DFT results

Task: estimate the DFT-HSE06 result for monoclinic Ba1 Ge1 N8 Si5 (space group No. 8).
Answer: volume per atom 12.2 A^3/atom

Task: estimate the r²SCAN+rVV10 result for Bi3Sb2Cl15 (space group Cc).
Answer: volume per atom 26.3 A^3/atom

Task: estimate the DFT-r2SCAN result for monoclinic Ca7 Cd2 Mg1 O10 (space group No. 8).
Answer: volume per atom 13.2 A^3/atom

Q: What does r²SCAN0 give for Mg8(IO3)(SO4)7F (space group Cm)?
A: The volume per atom is 11.4 A^3/atom.

Q: What does DFT-r2SCAN give for orthorhombic Ge6 Ni23 Se4 (space group No. 21)?
A: The volume per atom is 12.5 A^3/atom.

Q: What does r²SCAN+U give for triclinic Al1 As1 Nb7 O32 V7 (space group No. 1)?
A: The volume per atom is 10.5 A^3/atom.

Q: What does optB86b-vdW give for TaMoTe (space group P4/nmm)?
A: The volume per atom is 20.7 A^3/atom.

Q: What does r²SCAN+rVV10 give for hexagonal Ba2 La3 Ru3 (space group No. 193)?
A: The volume per atom is 28.8 A^3/atom.

Task: estimate the DFT-HSE06 result for tetragonal Li3 Nb1 O4 (space group No. 121).
Answer: volume per atom 11.4 A^3/atom
As measured, Li3 Nb1 O4 (C2/m) has a volume of 9.39 Å³/atom (20 K, diffraction).

Task: estimate the DFT-HSE06 result for trigonal K1 O12 Pb4 V3 (space group No. 147).
Answer: volume per atom 16.9 A^3/atom

Task: estimate the r²SCAN+U result for triclinic Mg1 O6 V2 (space group No. 2).
Answer: volume per atom 17.8 A^3/atom
Experimentally, Mg1 O6 V2 (C2/m) has a volume of 11.28 Å³/atom (diffraction).

Q: What does r²SCAN+rVV10 give for trigonal Li1 P1 Sc2 Se2 (space group No. 164)?
A: The volume per atom is 19.7 A^3/atom.

Q: What does DFT-r2SCAN give for trigonal Ac4 Cd1 P4 Te1 (space group No. 156)?
A: The volume per atom is 31.9 A^3/atom.

Q: What does DFT-r2SCAN give for monoclinic Ir1 O9 P3 (space group No. 9)?
A: The volume per atom is 12.1 A^3/atom.

Task: estimate the DFT-r2SCAN result for tetragonal H1 Na1 O1 Sr1 (space group No. 129).
Answer: volume per atom 15.9 A^3/atom

Q: What does DFT-HSE06 give for CrBO3 (space group Pnma)?
A: The volume per atom is 8.9 A^3/atom.
Experiment gives CrBO3 (R-3c) a volume of 8.59 Å³/atom (diffraction).

Task: estimate the HSEsol result for monoclinic Ge16 Mg16 N1 Sb31 (space group No. 3).
Answer: volume per atom 29.7 A^3/atom

Q: What does DFT-r2SCAN give for monoclinic C6 Hf2 N3 Ta6 (space group No. 12)?
A: The volume per atom is 11.7 A^3/atom.

Task: estimate the r²SCAN+rVV10 result for AlP (space group Pbca).
Answer: volume per atom 20.8 A^3/atom

Task: estimate the r²SCAN+rVV10 result for tetragonal As4 Ga2 Si1 Zn1 (space group No. 121).
Answer: volume per atom 21.9 A^3/atom

Task: estimate the DFT-r2SCAN result for hexagonal Al1 Cu4 Ni1 (space group No. 174).
Answer: volume per atom 11.6 A^3/atom

Task: estimate the DFT-r2SCAN result for orthorhombic Ag1 Cs2 S2 Se2 V1 (space group No. 43).
Answer: volume per atom 32.9 A^3/atom

Q: What does DFT-r2SCAN give for DyCuO2 (space group P63/mmc)?
A: The volume per atom is 15.3 A^3/atom.

Q: What does r²SCAN+rVV10 give for triclinic Al4 F30 In4 Mg1 Ni1 (space group No. 2)?
A: The volume per atom is 11.7 A^3/atom.